Calculated properties

rock-salt KI | GGA-PBEsol | bulk modulus 12 GPa [lab value: bulk modulus 11.62 GPa (rocksalt, 298 K, isothermal, from compiled elastic constants)]
Ca3BN3 [P4/mmm], -3.6% biaxial strain in the (001) plane | GGA-PBEsol | lattice constant a 3.392 Å | lattice constant c 8.274 Å | density 3.018 g/cm³ | mean distance to the nearest neighbour 1.896 Å | shortest distance from N to its first shell of neighbours 1.350 Å | longest distance from N to its first shell of neighbours 2.399 Å [lab value: unstrained Ca3BN3 (P4/mmm): a = 3.549, c = 8.214 Å (diffraction)]
CaAlSiH [P3m1, No. 156], (0001)-plane biaxial strain: -2% | HSE06@PBE | calculated band gap 0.9 eV
D022 VAl3, at p = 6 GPa | DFT-LDA (remark: doubtful) | density of states within about 0.2 eV of the Fermi level 0.188 states/eV per atom
Si3GeO8 [Immm, No. 71] | GGA-PBE (remark: doubtful: it includes the strain energy of another functional's geometry) | energy of mixing from GeO2 and SiO2 in the P42/mnm structure 18.70 meV/atom
IrAsSe [P213, No. 198] | HSE | calculated band gap 2.0 eV
TiRu2 [I4/mcm] | r²SCAN | calculated band gap 0.0 eV
CaCS3 [R-3c, No. 167] | GGA-PBEsol (remark: without LO-TO splitting) | highest zone-center phonon 920 cm-1
RhO2 [P42/mnm, No. 136] | GGA-PBEsol | lowest optical phonon at the zone centre (negative if imaginary) 148.2 cm⁻¹ | resistivity from phonons at 300 K (in the basal plane) 9.445 μΩ cm | resistivity from phonons at 300 K (along c) 12.36 μΩ cm | electron-phonon coupling constant λ 0.172 | electrons' mean free path at 300 K 11.93 nm [lab value: RhO2 (P42/mnm): resistivity 80 μΩ cm (film, 295 K)]
beta-SiC, sheared by +3.6% between the [001] and [110] axes | GFN1-xTB (tight binding) | calculated band gap 1.8 eV [lab value: unstrained SiC (β (cubic, diamond-type), F-43m): band gap 2.2 eV]
rock-salt NbC | GGA-PBEsol | density 7.909 g/cm³ | mean distance to the nearest neighbour 2.225 Å | lattice constant a 4.450 Å | mean distance from the Nb site to its 6 nearest neighbours 2.225 Å [lab value: density 7.82 g/cm³ (cubic, theoretical (fully dense)), a = 4.47 Å (face centered cubic)]
AlBP2 [P-4m2, No. 115] | GGA-PBEsol | transverse speed of sound in a polycrystal 5.319 km/s | elastic Debye temperature 700.8 K